Q: What does PBEsol give for the (010) surface of Au2ZnAl2 (Pmmn) (8.7 Å film)?
A: The surface energy is 1.13 J/m².

Task: estimate the r2SCAN+rVV10 result for Ni_Pd in intermetallic Ti2PdIn (#123) (1 in 8).
Answer: density of states within about 0.4 eV of the Fermi level 1.100 states/eV per atom

Q: What does AM05 give for TaPt (Pmma)?
A: The density of states within about 0.2 eV of the Fermi level is 0.795 states/eV per atom and the mean Fermi velocity is 4.015 10⁵ m/s.

Q: What does r2SCAN+SOC give for intermetallic CaPd2In7 (#139) (remark: doubtful: it includes the strain energy of another functional's geometry)?
A: The formation energy is -0.47 eV per atom.

Q: What does LDA give for intermetallic CaYPd6 (#187)?
A: The density of states within about 0.4 eV of the Fermi level is 0.801 states/eV per atom.

Task: estimate the PBEsol result for the (11-20) facet of CsO3Br (#160) (6.4 Å film).
Answer: surface energy 0.16 J/m²

Task: estimate the LDA result for the (0 0 1) facet of intermetallic HfCoAl2 (#63) (16.5 Å film).
Answer: density of states within about 0.2 eV of the Fermi level 0.487 states/eV per atom

Q: What does PBEsol give for the (0 1 0) facet of SnGe5 (tin germanide) (#11) (6.2 Å film, hydrogen-capped)?
A: The surface energy relative to the bulk and H2 molecules is 0.334 J/m².

Q: What does r2SCAN give for the (10-10) facet of intermetallic CaZnIn (#189) (6.3 Å film) (remark: doubtful)?
A: The density of states within about 0.2 eV of the Fermi level is 0.799 states/eV per atom.

Q: What does HSE06+D3(BJ) give for a neutral Sb-on-S antisite in Sb4Te2S (R-3m) (28-atom cell, from the pure elements) (remark: doubtful: it includes the strain energy of another functional's geometry)?
A: The formation energy is 1.04 eV.

Task: estimate the r2SCAN result for CuGaSn2O6 (copper gallium tin oxide) (#146).
Answer: volume 11.4 Å³ per atom

Task: estimate the r2SCAN+rVV10 result for V_Sr⁰ in Li2SrAsH (#63) (40-atom cell) (remark: doubtful: the moment doesn't fit the electron count, so bands are partly filled on this k-mesh).
Answer: net spin moment of the cell 0.667 μB and largest spin moment on one atom 0.066 μB

Q: What does r2SCAN+D3(BJ) give for an ultrathin sheet of rhombohedral InSe (3 layers)?
A: The calculated band gap is 1.26 eV.
In the lab, InSe (gamma, layered, R3m) shows an optical gap of 1.69 eV (few layers, 3 layers, 300 K, photoluminescence).

Q: What does TM give for La2Pd2Sn (P4/mbm) (remark: doubtful: it includes the strain energy of another functional's geometry)?
A: The formation energy is -0.87 eV per atom.

Q: What does rVV10 give for Nb2Te (P4/nmm)?
A: The density of states within about 0.4 eV of the Fermi level is 0.720 states/eV per atom.

Q: What does SevenNet-l3i5 (machine-learned potential) give for BaSrIn2I6 (barium strontium indium iodide) (#146)?
A: The shear modulus (Hill average) is 1.97 GPa, the Young's modulus (Hill average) is 5.34 GPa, the elastic constant C11 is 9.62 GPa, the elastic constant C12 is 6.19 GPa, the elastic constant C13 is 4.74 GPa and the elastic constant C33 is 6.08 GPa.

Task: estimate the sX-LDA result for the (1 1 0) facet of TlCl (thallium chloride) (#225) (11.2 Å film) (remark: doubtful: it includes the strain energy of another functional's geometry).
Answer: surface energy 0.24 J/m²

Q: What does HSE06 give for the (11-20) surface of Cr2MoVN4 (P-6m2) (5.5 Å film)?
A: The calculated band gap is 0.00 eV.

Q: What does r2SCAN+SOC give for Ag_i⁰ in intermetallic CaLa2Ag6 (#191) (27-atom cell)?
A: The density of states within about 0.4 eV of the Fermi level is 0.628 states/eV per atom.

Task: estimate the r2SCAN result for the (1 1 0) facet of Cd2Mn3O8 (cadmium manganese oxide) (#12) (15.1 Å film) (remark: not the ground state).
Answer: electron affinity 4.66 eV

Task: estimate the WC result for NaAlSi (sodium aluminum silicide) (#129).
Answer: formation energy -0.10 eV per atom

Task: estimate the PBEsol result for Hf2Ir2CoNiAlGa (#24).
Answer: mean distance from Ga to its 8 nearest neighbours 2.687 Å

Task: estimate the HSE06 result for Rb4KF5 (rubidium potassium fluoride) (#87).
Answer: electron effective mass 0.49 electron masses

Task: estimate the PBEsol result for the (0 1 0) facet of intermetallic Fe2CoNi3 (#65) (20.9 Å film).
Answer: magnetic moment 1.50 μB per atom

Q: What does HSE06 give for Ni_i⁰ in intermetallic LaNiBi (#216) (24-atom cell, from the pure elements) (remark: doubtful: it includes the strain energy of another functional's geometry)?
A: The formation energy is 1.40 eV.

Task: estimate the PBEsol result for V_W⁰ in D022 WNi3 (36-atom cell, W-rich).
Answer: formation energy 1.52 eV

Task: estimate the HSE06 result for W_Ta in KLa2TaO6 (potassium lanthanum tantalum oxide) (#146) (1 in 4).
Answer: calculated widest gap near the Fermi level 3.118 eV, calculated gap between filled and empty levels 1.581 eV, net spin moment of the cell 1 μB and largest spin moment on one atom 0.476 μB

Q: What does MACE-MPA-0 (machine-learned potential) give for Ti4SiBi2 (#140)?
A: The volume is 19.5 Å³ per atom.

Task: estimate the HSE06 result for N_O (3-fold site) in ScIn2AlO6 (scandium indium aluminum oxide) (#12) (1 in 24).
Answer: calculated widest gap near the Fermi level 3.200 eV, calculated gap between filled and empty levels 3.200 eV, net spin moment of the cell 1 μB and largest spin moment on one atom 0.730 μB

Task: estimate the WC result for V_H⁰ in K2H6SnO6 (#148) (60-atom cell, from the pure elements) (remark: doubtful: it includes the strain energy of another functional's geometry).
Answer: formation energy 3.19 eV

Q: What does PBEsol give for Ba3Al2GeSi (#44)?
A: The lowest optical phonon at the zone centre (negative if imaginary) is 51.62 cm⁻¹.

Task: estimate the HSE06 result for V_In⁰ in intermetallic Nb5In (#123) (24-atom cell, In-rich) (remark: doubtful: it includes the strain energy of another functional's geometry).
Answer: formation energy 2.97 eV